Compound & Space group & Case & Theory & Result & experiment \\
\hline
InGaNSb & P3m1 & -0.5% biaxial strain in the (0001) plane & GGA-PBEsol & cell length a 3.851 Å; lattice constant c 6.630 Å; ρ 6.246 g/cm³; mean nearest-neighbour (NN) spacing 2.180 Å; distance from nitrogen to the closest atom in its first coordination shell 1.931 Å; d_max from N to its first coordination shell 1.931 Å & - \\
orthorhombic LiAg3O2 & #72 & (001) biaxial strain, ε = +0.75% & GGA-PBEsol & cell length a 5.965 Å; b-axis lattice constant 9.874 Å; lattice constant c 5.609 Å; ρ 7.289 g/cm³; mean nearest-neighbour (NN) spacing 2.062 Å; distance from silver to the closest atom in its first coordination shell 2.105 Å & LiAg3O2 (Ibam): a = 5.974, b = 9.945, c = 5.694 Å (diffraction, on the paper's own axes); unstrained LiAg3O2 (Ibam): density = 7.04 g/cm³ \\
orthorhombic DyMn2CoSi2 & #65 & - & GGA-PBE & cell length a 5.344 Å; b-axis lattice constant 8.889 Å; lattice constant c 3.675 Å & - \\
tetragonal LiInO2 & #141 & - & GGA-PBEsol & cell length a 4.339 Å; lattice constant c 9.269 Å; ρ 5.852 g/cm³; mean nearest-neighbour (NN) spacing 2.174 Å; distance from lithium to the closest atom in its first coordination shell 2.174 Å; d_max from Li to its first coordination shell 2.456 Å & a = 4.316, c = 9.347 Å (tetragonal, α-LiFeO2 type, X-ray diffraction) \\
hexagonal Mn4SiO7 & #173 & - & PBE+U & cell length a 8.134 Å; lattice constant c 4.936 Å & - \\
hexagonal Zr4Al3C6 & #194 & - & r²SCAN & cell length a 3.348 Å; lattice constant c 33.04 Å; ρ 5.363 g/cm³; mean nearest-neighbour (NN) spacing 2.169 Å; distance from carbon to the closest atom in its first coordination shell 1.933 Å; d_max from C to its first coordination shell 2.401 Å & - \\
EuPd2Ge2 & P4/nmm & +0.75% biaxial strain in the (110) plane & GGA-PBE & cell length a 4.360 Å; lattice constant c 10.36 Å; ρ 8.604 g/cm³; mean nearest-neighbour (NN) spacing 2.684 Å; distance from europium to the closest atom in its first coordination shell 3.287 Å; d_max from Eu to its first coordination shell 3.410 Å & - \\
PtTe2 & - & 2D slab & GGA-PBE & cell length a 4.033 Å; mean nearest-neighbour (NN) spacing 2.716 Å; thickness between the outermost atoms 2.796 Å; distance from tellurium to the closest atom in its first coordination shell 2.716 Å; d_max from Te to its first coordination shell 2.716 Å & - \\